Computed values

crystal  symmetry  method  remark  result  expt.
CrSrO4  P21/c, No. 14  HSE06+D3  -  calculated smallest valence-to-conduction band separation at the same k-point 4.46 eV  -
spinel FeCr2S4  Fd-3m  vdW-DF3-opt2  -  ΔEf -0.68 eV per atom  formation enthalpy = -488.4 kJ/mol (powder, 298.15 K, solid-state galvanic cell EMF)
Mn2CaO4  Pbcm, No. 57  r²SCAN+D3  -  ΔEf -2.54 eV per atom  -
Ga3Nd3Ge2O10S3  P-62c, No. 190  optB86b-vdW  -  cell volume per atom 15.4 A^3/atom  -
cubic Laves phase Co2Ta  -  revPBE+D3  -  a 6.643 Å  a = 6.759 Å (MgCu2 type (C15), X-ray diffraction)
natisite-type TiLi2GeO5  -  B3LYP  -  calculated Eg 5.75 eV  -
Y2Mo4O15  P21/c  HSE06+D3  D3 may have made this false  cell volume per atom 15.4 A^3/atom  volume = 15.79 Å³/atom (293 K, diffraction)
D024 TiPd3  P63/mmc  GGA-PBE  -  a 5.551 Å; unit-cell edge length c 9.066 Å  a = 5.48 Å (hexagonal)
hexagonal CrH  P63/mmc  HSEsol  -  a 2.887 Å; unit-cell edge length c 4.662 Å  a = 2.727 Å (hcp)
diamond (C)  -  OFR2  -  TO phonon frequency at Γ 1298 cm-1; LO(Γ) frequency 1298 cm-1  zone-centre TO phonon = 1332 cm⁻¹ (diamond, 300 K, Raman), zone-centre LO phonon = 39.9 THz (diamond, 300 K, degenerate TO/LO mode, Raman spectroscopy)
AlV4S8  F-43m  PBE0  -  m_spin(V) 1.67 Bohr magnetons  -
CaBi2  Cmcm  r²SCAN+rVV10  -  ΔEf -0.64 eV per atom  -
AlCl3  C2/m  HSE06  -  cell volume per atom 26.0 A^3/atom  volume = 22.09 Å³/atom (diffraction)
KYbSiS4  P21  GGA-PBEsol  -  cell volume per atom 23.8 A^3/atom  volume = 24.10 Å³/atom (298 K, diffraction)
chalcopyrite AgGaS2  I-42d  rVV10  -  cell volume per atom 22.4 A^3/atom  volume = 21.30 Å³/atom (diffraction)
Nb2Tl4S11  P-1, No. 2  B3LYP  -  calculated smallest valence-to-conduction band separation at the same k-point 2.61 eV  -